Simulation summary

Crystal & Symmetry & System & Functional & Remark & Result & experiment \\
\hline
HfAuIn & F-43m & - & MS0 & - & hole mass (harmonic mean over directions) 0.517 m_e & - \\
Mg2Sc2MoWO8 & C2/m & +1.5% uniaxial strain along [010] & r²SCAN & not the ground state & lowest optical phonon at the zone centre (negative if imaginary) -267.3 cm⁻¹ & - \\
Pb3ZnSTe2Se & Pm & +2.4% uniaxial strain along [001] & HSE & - & lattice constant a 7.501 Å; lattice constant b 4.356 Å; lattice constant c 7.936 Å; density 6.883 g/cm³; mean distance to the nearest neighbour 2.710 Å; shortest distance from S to its first shell of neighbours 2.774 Å & - \\
WTaC$_2$ & Pmm2 & - & HISS & - & density of states within about 0.2 eV of the Fermi level 0.483 states/eV per atom; mean Fermi velocity 4.350 10⁵ m/s & - \\
Cs$_4$RbAgO$_2$Te & P4/mmm & - & GAM & doubtful & mean electronic relative permittivity 3.700; long-wavelength refractive index (mean over directions) 1.923 & - \\
Sr$_4$La$_2$AlInO$_2$ & I4/mmm & - & HSE & - & formation energy -1.31 eV/atom & - \\
NaAsS$_2$ & R-3m & - & vdW-DF-cx & - & volume 20.6 Å³/atom & NaAsS2 (P21/c): volume 23.00 Å³/atom (diffraction) \\
TiIr$_5$P & P4/mmm & fixed TiPt$_5$P cell & TPSS & - & density of states within about 0.2 eV of the Fermi level 0.564 states/eV per atom & - \\
SrHg$_2$Si$_2$ & I4/mmm & - & PET-OMAD-S (machine-learned potential) & - & formation energy -0.16 eV/atom & - \\
Cu2 La1 Sc1 & P4/mmm, no. 123 & - & HSE & - & lowest optical phonon at the zone centre (negative if imaginary) 74.26 cm⁻¹ & - \\
MnFeNiGa & F-43m & under 2.5 GPa pressure & MACE-MPA-0 (machine-learned potential) & without LO-TO splitting & highest zone-center phonon 241 cm-1 & - \\
Pd$_2$CuAl$_3$ & P-3m1 & - & EAM (force field) & - & lowest optical phonon at the zone centre (negative if imaginary) 43.63 cm⁻¹ & - \\
Ti$_4$InAl & P-6m2 & - & rev-vdW-DF2 & doubtful: it includes the strain energy of another functional's geometry & formation energy -0.20 eV/atom & - \\
SrMg$_6$In$_2$ & P4/mmm & - & r²SCAN & - & density of states within about 0.2 eV of the Fermi level 0.383 states/eV per atom & - \\
TaTiN2 & Pmn21 & - & LAK & - & theoretical band gap 0.00 eV & - \\
RbScGeCl₆ & #149 & (101̄0) biaxial strain, ε = -1.5% & r²SCAN & without LO-TO splitting & highest zone-center phonon 306 cm-1 & - \\